How well do first-principles methods describe Bi3B5O12 (Pnma)?

### Volume
| source | value | notes |
|---|---|---|
| lab | 11.72 Å³/atom | diffraction |
| HSE06+D3 | 11.54 Å³/atom | calculated |
| r2SCAN+rVV10 | 11.6 Å³/atom | calculated |